Simulation summary

* wurtzite AlP (P63mc): revPBE calculated E_g (direct) 2.488 eV [measured: AlP (zincblende, F-43m): smallest direct gap 3.63 eV (at zone centre, extrapolated to 0 K)]
* BiPd2As (P-6m2): DFT-PBE calculated band-gap energy 0.0 eV
* InGa4P3As2 (R3m), -2% biaxial strain in the (10-10) plane: DFT-PBE calculated band-gap energy 0.8 eV
* Pb3Ag (Pm-3m): MACE-MPA-0 (machine-learned potential) Voigt–Reuss–Hill shear modulus 8.18 GPa, Young's modulus E in the Hill approximation 23.01 GPa, stiffness matrix element C11 48.06 GPa, stiffness matrix element C12 37.47 GPa, stiffness matrix element C44 10.95 GPa, Voigt-Reuss-Hill Poisson ratio ν_VRH 0.406
* L12 Pt3Cr: SevenNet-0 (machine-learned potential) atomic volume 15 Å^3/atom [measured: volume 14.52 Å³/atom (diffraction)]
* TiOHCl (Pmm2), -0.8% biaxial strain parallel to (001): DFT-PBEsol a 2.940 Å, b-axis length 2.964 Å, c 5.454 Å, D_calc 3.505 g/cm^3, ⟨d_NN⟩ 1.639 Å, minimum distance from H to its nearest neighbors 0.995 Å
* Ti3ZrO8 (C222), ε = +3% along [001], all other strain components zero: DFT-PBEsol calculated band-gap energy 2.1 eV
* VTiO4 (I-4m2): DFT-PBEsol net magnetization 0.2 Bohr magnetons per atom
* bcc Fe: DFT-PBEsol atomic volume 11 Å^3/atom [measured: volume 11.64 Å³/atom (10 K, diffraction)]
* VAlO3 (R-3): optB86b-vdW spin polarization ratio near the Fermi energy 99.77 %, largest single-site spin moment (m_max) 1.786 μB
* Sn2CGe (R3m): PET-OMat-S (machine-learned potential) atomic volume 23 Å^3/atom
* ilmenite SnCdO3 (R-3): DFT-HSE06 calculated band-gap energy 2.8 eV [measured: band gap 3.07 eV (ilmenite)]
* SnSi3Ge4 (Pmm2), +2% biaxial strain in the (001) plane, other dimensions held: PET-OMat-S (machine-learned potential) energy difference ΔE with respect to the unstrained lattice 8.219 meV/atom, average in-plane stress (tensile positive) 2.663 GPa
* TiCuRbN2 (P-4m2), under uniaxial strain of +1.5% in the [001] direction: DFT-PBEsol (remark: doubtful) uniaxial normal stress (compression negative) 1.582 GPa
* PbCaF4 (P4/nmm): SevenNet-0+D3(BJ) (machine-learned potential) lowest q = 0 optical phonon frequency ν_opt (minus sign if imaginary) -104.1 cm^-1
* Mg2PbN2 (P-3m1): DFT-r2SCAN atomic volume 14 Å^3/atom
* chalcopyrite MgSiN2 (I-42d): PBE+D3(BJ) calculated E_g (direct) 3.882 eV [measured: MgSiN2 (Pna21): smallest direct gap 6.35 eV (film, optical transmittance)]
* hcp Zn (P63/mmc), under uniaxial strain of -2% in the [0001] direction: DFT-PBE calculated band-gap energy 0.0 eV [measured: unstrained Zn (P63/mmc): band gap 0 eV (a metal, no gap)]
* AlCo2Ta (P4/mmm): DFT-r2SCAN enthalpy of formation -0.3 eV/atom
* CdZn4O5 (I-4m2): SevenNet-0 (machine-learned potential) lowest q = 0 optical phonon frequency ν_opt (minus sign if imaginary) 62.24 cm^-1
* anatase TiO2 (I41/amd), -0.5% uniaxial strain along [110]: GW (G₀W₀@PBEsol) calculated band-gap energy 3.6 eV [measured: unstrained TiO2 (anatase, I41/amd): band gap 3.25 eV]
* MnP-type PtSi: DFT-PBE atomic volume 15 Å^3/atom [measured: volume 14.79 Å³/atom (diffraction)]
* Ta3Nb3Ge2 (R32): DFT-PBE DOS within ~0.2 eV of E_F 1.214 states/eV per atom
* CuPt-ordered Ga2PAs (R3m), under uniaxial strain of +1.5% in the [0001] direction: DFT-PBE calculated E_g (direct) 0.599 eV [measured: GaP0.5As0.5 (alloy, F-43m): smallest direct gap 2.04 eV (polycrystal, 1e+17 carriers per cm³, 300 K, electroreflectance)]